Computed values

compound & space group & method & calculated band gap E$_{g}$ [eV] & expt. \\
\hline
Al$_{3}$BN$_{4}$ & Cm & DFT-HSE06 & 5.32 & - \\
BaSe$_{3}$ & Aea2 & DFT-HSE06 & 1.33 & BaSe3 (P-421m): band gap 1.6 eV (powder, optical absorption edge) \\
MgGeAs2 & I-42d & DD-RSH-CAM with spin-orbit coupling & 1.64 & - \\
Al$_{2}$ZnGeN$_{4}$ & Pmn2$_{1}$ & an optimally tuned hybrid with spin-orbit coupling & 4.93 & - \\
RhTe6I3 & R-3c & HSE06+D3 & 1.40 & - \\
spinel In$_{5}$AgS$_{8}$ & - & DD-r2SCANH with spin-orbit coupling & 1.30 & In5AgS8 (Fd-3m): band gap 1.8 eV (300 K) \\
In$_{2}$CuPS$_{2}$ & I$\bar{4}$m2 & DFT-HSE06 & 1.01 & - \\
AlLa$_{3}$Se$_{6}$ & Cmc2$_{1}$ & r2SCANh & 2.76 & - \\